At the DFT (PBE) level, tetragonal TaNb₂Ru₉ [P4/mmm, tetragonal] (-1.6% uniaxial strain along [110]) shows a lattice constant a of 3.862 Å, a c-axis length of 11.79 Å, a mass density of 12.05 g cm⁻³, an average nearest-neighbour interatomic distance of 2.708 Å, a minimum first-shell coordination distance d_min of Ta of 2.708 Å and a distance from Ta to its farthest first-shell neighbor of 2.757 Å.
At the GW (G0W0@PBE) level, rhombohedral Al₂Se₃ (aluminium selenide) [R3, rhombohedral] shows a computed band-gap energy of 2.43 eV. Experiment gives Al2Se3 (α) a band gap of 3.1 eV.
According to PBE+D3(BJ), hexagonal LiAuTe [P6₃/mmc, hexagonal] (remark: doubtful: it relaxed to a cell whose proportions differ from the given one's by over 8%) has a volume of 21.9 A^3/atom.
According to PBE+D3(BJ), B1 zinc(II) oxide (+3% shear strain between [110] and [001]) has an energy relative to the unstrained structure of 2.305 meV atom⁻¹ and a shear stress component of 2.500 GPa.
According to DFT (PBE), rhombohedral InSc₃O₆ [R3, rhombohedral] (-1% biaxial strain in the (0001) plane) has a strain along the (0001) plane normal of 0.934 %.
At the PBE+D3(BJ) level, orthorhombic ordered NbW₀.₅Mo₀.₅S₄ [Pmm2, orthorhombic] (remark: doubtful) shows a mean density of states in a window of roughly ±0.4 eV centred on E_F of 0.442 states/eV per atom.
At the rVV10 level, FeNbTe2Se2 [P-6m2] shows a volume of 23.9 A^3/atom.
According to DFT-LDA, Ti2CN [P4/mmm] has a formation enthalpy of -1.59 eV per atom.
According to DFT (PBE), HgZnTe2 [P3m1] has a volume of 33.1 A^3/atom.
At the DFT (PBEsol) level, NiSBr [Pmmn] (remark: doubtful: it includes the strain energy of another functional's geometry) shows a formation enthalpy of -0.46 eV per atom.
According to MS2, monoclinic H₄CoO₂BrCl [Cm, monoclinic] (remark: doubtful) has a reciprocal of the direction-averaged inverse hole effective mass of 1.830 mₑ.
According to DFT (PBEsol), forsterite (magnesium orthosilicate) (-1.6% uniaxial strain along [100]) has a volume of 10.3 A^3/atom. Measurements on unstrained Mg2SiO4 (Pnma) find a volume of 10.33 Å³/atom (298 K, diffraction).
According to SevenNet-0 (machine-learned potential), Mn6InSnC2 [P4/mmm] has a volume of 12.0 A^3/atom.
At the DFT (PBEsol) level, B2 nickel monoaluminide shows a volume of 11.8 A^3/atom. Measurements on it find a volume of 11.96 Å³/atom (diffraction).
According to DFT (PBE), PtCoTaAs3 [Pmc21] has a lattice constant a of 3.589 Å, a lattice parameter b of 9.303 Å and a c-axis length of 5.730 Å.
According to DFT (PBEsol), tetragonal Mn₂Sb (dimanganese antimonide) [P4/nmm, tetragonal] (remark: not the ground state; doubtful) has a spin polarization P close to the Fermi level of -11.15 %.